First-principles data

Within PBEsol+DMFT, Co2PtNi3 (P3m1) is found to have a calculated energy gap of 0.00 eV.

MgCN2 (R-3m) was studied in hybrid DFT (HSE06), where its calculated energy gap equals 5.13 eV.

Within DFT (PBEsol), titanium(II) oxide (TiO) (P-62m) is found to have a calculated energy gap of 0.00 eV.

Zn4TeSSe2 (I-4) (1/1 SL) was studied in rVV10, where its calculated energy gap equals 1.02 eV.

Within DFT (PBEsol), Ti2Ta2NbWCo2 (P-4m2) (2/2 SL) is found to have a calculated energy gap of 0.00 eV.

Within hybrid DFT (HSE06), ZrTiNb4Cd2 (Pmmm) (2 + 2 superlattice) is found to have a calculated energy gap of 0.00 eV.

Mg4TiIn (Amm2) was studied in v2-sregTM, where its calculated energy gap equals 0.00 eV.

CsKAgF5 (Pmmm) (1/1 SL) was studied in DFT (PBEsol), where its calculated energy gap equals 0.00 eV.

Li2GeTe3 (Imm2) was studied in HISS, where its calculated energy gap equals 0.88 eV.

Cr2Ir2CoNi (P-1) (2 + 2 superlattice) was studied in DFT (LDA), where its calculated energy gap equals 0.00 eV.

TiNi2Pt2 (P2/m) (1/1 SL) was studied in DFT (PBEsol), where its calculated energy gap equals 0.00 eV.

Within OFR2, BaCoRhAsP (C222) (1/1 SL) is found to have a calculated energy gap of 0.00 eV.

MoTaO4 (P2/m) was studied in HSE06+D3(BJ), where its calculated energy gap equals 1.47 eV.

Within HSE12s, a two-dimensional crystal of Te2Se (bilayer, 180° twist, Te on top of Se) is found to have a calculated energy gap of 0.56 eV.

A two-dimensional crystal of PbSnSe2 (bilayer, 180° twist, Pb on top of Sn) was studied in HISS, where its calculated energy gap equals 0.00 eV.

Within PBEsol+DMFT, LaSmMn2Ga2 (P4mm) (1/1 SL) (remark: 4f levels left out) is found to have a calculated energy gap of 0.00 eV.

ordered Ta0.25Nb0.75Ni (I4mm) was studied in DFT (r2SCAN), where its calculated energy gap equals 0.00 eV.

A15 V3Si (Pm-3n) was studied in DFT (r2SCAN), where its calculated energy gap equals 0.00 eV. Experimentally, it has a band gap of 0 eV (a metal, no gap).

Within r2SCAN+D4, a two-dimensional crystal of silicon(IV) sulfide (SiS2) is found to have a calculated energy gap of 1.79 eV.

mercuric cyanamide (HgCN2) (R-3m) was studied in DD-PBE0+SOC, where its calculated energy gap equals 1.77 eV.

LaAsTe (Pnma) was studied in MS-PBEl, where its calculated energy gap equals 0.00 eV.

MgCdY6Al4 (P4/mmm) (1 + 1 superlattice) was studied in hybrid DFT (HSE06), where its calculated energy gap equals 0.00 eV.

MnCoFe2 (P4/mmm) (4/4 SL) was studied in DFT (r2SCAN), where its calculated energy gap equals 0.00 eV.

SrCaMg4In2O2 (P4/mmm) (1 + 1 superlattice) was studied in AM05, where its calculated energy gap equals 0.00 eV.